- CdSiN2 (P-6m2): PBE+D3(BJ) ΔE_f 1.0 eV atom⁻¹
- zinc-blende CdS: DFT (PBE) ΔE_f -0.6 eV atom⁻¹ [observed: formation enthalpy = -148 kJ/mol (give or take 0.022, at 298 K, by oxide melt solution calorimetry)]
- ordered MoS₁.₅Te₀.₅ (No. 156): PBE+D3(BJ) ΔE_f -0.8 eV atom⁻¹
- CaSi₂ (No. 225): SevenNet-0 (machine-learned potential) ΔE_f 0.6 eV atom⁻¹ [observed: CaSi2 (R-3m): formation enthalpy = -113 kJ/mol (give or take 0.017, at 298 K, from vapour pressures by Knudsen effusion)]
- Sr3Mn2O8 (R-3m): DFT (r2SCAN) ΔE_f -2.6 eV atom⁻¹
- ordered ZnS₀.₈Se₀.₂ (No. 160): PET-OMAD-S (machine-learned potential) ΔE_f -0.8 eV atom⁻¹
- GdRhAg (No. 62): PBE+U ΔE_f -0.5 eV atom⁻¹
- Li₃As₂SbO₆ (No. 12): DFT (r2SCAN) (remark: doubtful: it includes the strain energy of another functional's geometry) ΔE_f -1.3 eV atom⁻¹
- MgCd₃Zn₄O₈ (No. 156): revPBE+D3(BJ) (remark: doubtful: it includes the strain energy of another functional's geometry) ΔE_f -1.4 eV atom⁻¹
- TiNi₂Au (No. 225): DFT (PBEsol) ΔE_f -0.3 eV atom⁻¹
- Be₂SnSe₆O, 2D sheet: DFT (PBE) ΔE_f -0.3 eV atom⁻¹
- Na6CSe (P-6m2): DFT-LDA ΔE_f 0.2 eV atom⁻¹